B2 WMo in Pm-3m / PW91 (remark: doubtful) / ⟨vF⟩ 5.802 10⁵ m/s
Zr₂S₃Se in P3m1, #156 / LDA / elastic tensor component C33 51.62 GPa / elastic tensor component C44 14.11 GPa
ThO2 in Fm-3m, -1% biaxial strain in the (001) plane / PBEsol+D3(BJ)-ATM / atomic volume 13.9 Å³/atom [expt.: unstrained ThO2 (Fm-3m): volume 14.63 Å³/atom (diffraction)]
IrNi₂Cu in Pmmm, #47 / SCAN / magnetic moment 0.27 μ_B/atom
InGa₃O₆ in Cm, #8, [001] axis strained uniaxially by +2.4% / HSE06@PBE / theoretical electronic band gap 3.18 eV [expt.: (In0.25Ga0.75)2O3 (alloy): band gap 4.55 eV (PLD film)]
TiSiC₂ in R3m, #160, (0001)-plane biaxial strain: -2% / PBEsol / unit cell dimension a 3.106 Å / unit cell dimension c 16.16 Å / theoretical density 3.688 g cm⁻³ / average nearest-neighbor distance ⟨dNN⟩ 1.912 Å / smallest first-neighbour distance of titanium 1.974 Å / first-shell Ti bond distance (max.) 2.074 Å
TaNbSi4 in P2, +2.25% shear strain between [001] and [100] / PBEsol / density of states within about 0.4 eV of the Fermi energy 0.307 states/eV per atom / strain energy 3.286 meV atom⁻¹ / shearing stress (τ) 3.237 GPa
Sc2InGaN4 in P2/m / PBEsol / mean Ga-site bond distance (CN = 6) 2.209 Å
Ga4Al4N5P3 in Pm, -1.5% uniaxial strain along [001] / PBE / theoretical electronic band gap 0.00 eV
ZrSi2O6 in C222, +3% biaxial strain in the (001) plane / rigid-ion Morse (force field) / atomic volume 18.0 Å³/atom
Ba2SrSn3O9 in P4/mmm, -1.5% biaxial strain in the (001) plane / rigid-ion Morse (force field) / atomic volume 13.6 Å³/atom
cubic KTaO₃ / r2SCAN / theoretical electronic band gap 2.59 eV [expt.: band gap 3.5 eV (n-type)]
BaSr2Ti3O9 in Cmmm / BLYP (remark: doubtful) / harmonic mean of the directional hole effective masses 1.154 m_e
Au₂In in P6₃/mmc, #194 / PBEsol / heat of formation -0.11 eV atom⁻¹
RuPtGeSi in P2₁, #4 / PBE / smallest first-neighbour distance of platinum 2.512 Å / first-shell Pt bond distance (max.) 3.078 Å
FeCoB₂ in Pmn2₁, #31, (001)-plane biaxial strain: +1% / PBEsol / first-shell B bond distance (max.) 1.821 Å / out-of-plane strain ε⊥ for the (001) orientation -0.802 %
AlGaN₂ in P3m1, #156 / TASK / electron effective mass 0.25 m_e
In₂B₂PAs₃ in R3m, #160 / LDA / theoretical electronic band gap 0.00 eV
BeZnSe₂ in P3m1, #156 / PBE / static dielectric constant κ 9.1
HfPtSe₄ in P2/m, #10 / MACE-MPA-0+D3(BJ) (machine-learned potential) (remark: without LO-TO splitting) / top zone-centre optical mode 206 cm^-1
InSbTe₃ in Cm, #8 / r2SCAN / theoretical electronic band gap 0.35 eV
4H-SiC, (0001)-plane biaxial strain: +0.5% / non-SCC DFTB (tight binding) / atomic volume 10.6 Å³/atom [expt.: unstrained SiC (R3m): volume 10.36 Å³/atom (diffraction)]
In₆AlP₄As₃ in R3m, #160, [0001] axis strained uniaxially by -0.5% / PET-OMat-S (machine-learned potential) / atomic volume 26.8 Å³/atom
VNb₂TaO₈ in Cmm2, #35 / r2SCAN / unit cell dimension a 6.700 Å / b 6.763 Å / unit cell dimension c 6.128 Å / theoretical density 6.528 g cm⁻³ / average nearest-neighbor distance ⟨dNN⟩ 1.997 Å
HfPbO₄ in P4̄m2, #115, 5 GPa / SevenNet-0 (machine-learned potential) / atomic volume 12.1 Å³/atom
Cs₂Ge₂Cl₃Br₃ in Cm, #8, under biaxial strain of +2.4% in the (001) plane, other dimensions fixed / PBEsol / electron effective mass 0.12 m_e
rock-salt CrN in Fm-3m / PBE (remark: not the ground state) / theoretical density 6.133 g cm⁻³ / average nearest-neighbor distance ⟨dNN⟩ 2.075 Å / unit cell dimension a 4.150 Å / mean Cr-site bond distance (CN = 6) 2.075 Å [expt.: density 6.1 g/cm³ (B1, X-ray density), a = 4.15 Å (fcc)]
SnSi₂Ge₃ in I4̄m2, #119, (001)-plane biaxial strain: +3% / LDA / atomic volume 23.4 Å³/atom
Pb₂BiNbO₆ in P4/mmm, #123 / MACE-MPA-0 (machine-learned potential) (remark: without LO-TO splitting) / top zone-centre optical mode 690 cm^-1
wurtzite InN in P6₃mc, #186 / HSE06 / theoretical direct gap Eg,dir 0.729 eV [expt.: band gap 0.7 eV (300 K, direct)]
HfSnS2Se2, sheet, -1.5% uniaxial strain in its plane, at right angles to a shortest lattice vector / HSE06 / theoretical electronic band gap 0.26 eV
Rb2MnF4 in I4/mmm, +1.5% biaxial strain in the (001) plane / PET-OMat-S (machine-learned potential) / atomic volume 19.0 Å³/atom